As measured, LiBa5Nb4O15 (R-3m) has a = 5.801, c = 35.675 Å (298 K, diffraction).
Task: estimate the r²SCAN result for LiBa₅Nb₄O₁₅ (#166).
Answer: lattice constant a 5.804 Å and c-axis lattice parameter 35.75 Å

Q: What does HSE06 give for substitutional Ge on the Ga site (next to 3 As and 1 P) in Ga₂AlPAs₂ (#5) (1-in-12 replacement) (remark: doubtful: it includes the strain energy of another functional's geometry)?
A: The substitution energy is 1.92 eV.

Q: What does r²SCAN give for a (100) slab of SrIr₂Ge₂ (#139) (d_slab = 8.4 Å)?
A: The surface energy σ is 1.40 J/m^2.

Task: estimate the TASK result for a neutral Al-site vacancy (next to 2 Al and 3 Ni) in Y₃NiAl₃ (#2) (28-atom supercell).
Answer: N(E) within ~0.4 eV of EF 0.641 states/eV per atom

Q: What does LDA give for substitutional W on the As site (6-fold site) in α-As₂Te₃ (#12) (1-in-12 replacement) (remark: doubtful: the moment doesn't fit the electron count, so bands are partly filled on this k-mesh)?
A: The total spin moment ms of the cell is 2.558 μB and the maximum site-projected spin moment is 1.869 μB.

Task: estimate the r²SCAN result for a (101̄0) slab of kotulskite (PdTe) (d_slab = 7.2 Å).
Answer: work function 4.87 eV

Task: estimate the HISS result for a (001) film of MnGaSn (about 12 Å thick).
Answer: calculated band gap 0.00 eV

Q: What does BEEF-vdW give for a (100) slab of LuAg₄ (#87) (d_slab = 9.9 Å)?
A: The work function is 4.26 eV.

Task: estimate the r2SCAN+rVV10 result for CaFePC (#129).
Answer: N(E) within ~0.4 eV of EF 0.417 states/eV per atom, spin polarization near the Fermi level -36.89 % and maximum site-projected spin moment 1.962 μB

Q: What does r²SCAN give for substitutional Sn on the In site in Ti₆CoIn₂ (#189) (1-in-6 replacement)?
A: The N(E) within ~0.4 eV of EF is 1.124 states/eV per atom.

Q: What does PET-OMat-S (machine-learned potential) give for SnZnHg2S4 (P-42m)?
A: The ΔEf is -0.28 eV/atom.

Q: What does r²SCAN give for a neutral Zn vacancy (site 2 of 3) in Zn6S5Te (C2) (36-atom cell, from the pure elements)?
A: The formation energy is 4.10 eV.